spinel CdFe2O4 (space group Fd-3m) by PBE (remark: in its own antiferromagnetic order) → magnetic moment per atom 0.00 μ_B/atom
half-Heusler TiCoSn by PBEsol → Ti spin moment 0.20 μB, Co spin moment 0.27 μB
γ-CuBr (space group F-43m) by r²SCAN+D4 → bulk modulus K 52 GPa [measured: bulk modulus = 38.7 GPa]
LiCrGe₂O₆ (space group P2₁/c) by HSE06 → calculated smallest direct band-gap energy Eg,dir 4.76 eV
MgTe2O5 (space group Pbcn) by PBE0 → calculated bandgap 4.11 eV
RuO2 (space group P42/mnm) by revPBE+D3 → unit-cell edge length a 4.499 Å, c lattice constant 3.114 Å [measured: a = 4.51, c = 3.11 Å (tetragonal)]
wurtzite CdSe (space group P63mc) by r²SCAN0 (remark: of the electrons alone, at long wavelengths) → refractive index (RI) 2.37, birefringence 0.0120 [measured: refractive index = 2.42 (beyond 8 um), size of the birefringence = 0.019 (single crystal, positive uniaxial)]
InSb by BEEF-vdW (remark: without LO-TO splitting) → top zone-centre optical mode 161 1/cm [measured: highest zone-centre phonon = 179.6 cm⁻¹ (zincblende, 300 K, polarized micro-Raman)]
MoI₂ (space group Cmce) by LDA → unit-cell edge length a 15.482 Å, b-axis length 12.362 Å, c lattice constant 12.364 Å [measured: a = 15.803, b = 12.562, c = 12.562 Å (diffraction, on the paper's own axes)]
rock-salt EuSe by B3LYP → calculated smallest direct band-gap energy Eg,dir 1.77 eV
orthorhombic PdSe2 (space group Pbca), on the r2SCAN structure by G0W0@HSE06 → calculated smallest direct band-gap energy Eg,dir 1.70 eV
diopside (CaMgSi2O6) (space group C2/c) by revTPSS → bulk modulus K 108 GPa [measured: bulk modulus = 108 GPa (diopside, Reuss average from single-crystal elastic constants)]
ulexite (NaCaB₅O₆(OH)₆·5H₂O) by BLYP → calculated bandgap 4.94 eV
YAP (YAlO₃) by revPBE+D3 → ε∞ 4.10 [measured: electronic permittivity = 3.7 (orthorhombic distorted perovskite (Pbnm), single crystal, along c, 300 K, spectroscopic ellipsometry)]
fluorite CdF₂ (space group Fm3̄m) by r²SCAN+D4 → E_form -2.52 eV/atom [measured: formation enthalpy = -697.1 kJ/mol, or -2.408 eV/atom (298 K)]
SiS2-type BeCl₂ by PBEsol → V/N 25.9 Å³ per atom [measured: volume = 22.58 Å³/atom (diffraction)]
tetragonal KO₂ by LAK → O spin moment 0.34 μB
mullite-type Bi₂Fe₄O₉ by vdW-DF-cx → E_form -1.31 eV/atom
Sm₂Mn₃Sb₄S₁₂ (space group C2/m) by vdW-DF-cx (remark: 4f moments left out) → Mn spin moment 3.98 μB
ZnSO4·7H2O (space group P212121) by r²SCAN+rVV10 → V/N 8.6 Å³ per atom
calcite (CaCO₃) by RPBE → ε∞ 2.65 [measured: electronic permittivity = 2.683 (calcite, in the basal plane, extrapolated from visible refractive index, refractive index dispersion)]
alpha-Na₃SbS₄ by vdW-DF-cx → unit-cell edge length a 7.121 Å, c lattice constant 7.238 Å [measured: a = 7.145, c = 7.277 Å (tetragonal)]
Na₂CdGe₂S₆ (space group Cc), at the r2SCAN geometry by G0W0@HSE06 → calculated smallest direct band-gap energy Eg,dir 4.28 eV
SbF3 (space group Ama2) by OFR2 → unit-cell edge length a 7.147 Å, b-axis length 7.374 Å, c lattice constant 4.862 Å [measured: a = 7.26, b = 7.46, c = 4.95 Å (single crystal, single-crystal diffraction, on the paper's own axes)]